First-principles data

Measurements on Nb3Ga (Pm-3n) find a longitudinal speed of sound of 5.87 km/s (300 K) and a Debye temperature of 280 K (calorimetric, low-temperature specific heat). r²SCAN gives A15 Nb3Ga (Pm-3n) (remark: metallic, and in good metals electrons carry most of the heat) a K/μ of 4.41, a speed of longitudinal sound waves of 5.15 km/s, a speed of sound (transverse waves) of 2.15 km/s, an average elastic wave velocity v<sub>m</sub> of 2.43 km/s, a Debye temperature θ<sub>D</sub> of 281 K and a κ<sub>L</sub>,min of 0.79 W m-1 K-1.

r²SCAN gives tribarium tungstate (Ba<sub>3</sub>WO<sub>6</sub>) (Fm-3m) an electron band mass of 0.71 m_0.

r²SCAN+rVV10 gives CsRbHCl (R3m) an electron effective mass in the ab plane of 0.52 m_0 and an electron mass parallel to the c-axis of 0.57 m_0.

r²SCAN+U predicts that Ca<sub>2</sub>NiIrO<sub>6</sub> (C2/m) has a Ni 3d electron count per atom (filled states) of 8.1, a barycentre of the filled part of the Ni 3d band referenced to the valence band edge E<sub>v</sub> of -3.10 eV, an Ir 5d electron count per atom (filled states) of 6.1, a barycentre of the filled part of the Ir 5d band referenced to the valence band edge E<sub>v</sub> of -5.18 eV, an O 2p electron count per atom (filled states) of 5.1 and a barycentre of the filled part of the O 2p band referenced to the valence band edge E<sub>v</sub> of -3.06 eV.

r²SCAN+rVV10 predicts that Ba<sub>2</sub>Ca<sub>2</sub>Sb<sub>2</sub>F (I4/mmm) has a site-resolved magnetic moment (Ba) of 0.12 μB.

r²SCAN gives Ba<sub>2</sub>Mg<sub>3</sub>Ag<sub>2</sub> (C2/m) a Ba 5p electron count per atom (filled states) of 6.0, a mean energy of the filled barium 5p states measured from the Fermi level of -14.13 eV, an Ag 4d electron count per atom (filled states) of 9.9 and a mean energy of the filled silver 4d states measured from the Fermi level of -5.08 eV.

r²SCAN+rVV10 predicts that Cs<sub>2</sub>KNbBr<sub>6</sub> (C2/m) has a magnetization of 0.064 T.

r²SCAN+rVV10 gives C<sub>8</sub>H<sub>21</sub>O<sub>4</sub>PS (P-1) a closest H–O contact distance of 1.00 Å, a closest C–H contact distance of 1.09 Å, a closest O–S contact distance of 1.45 Å and a closest C–P contact distance of 1.80 Å.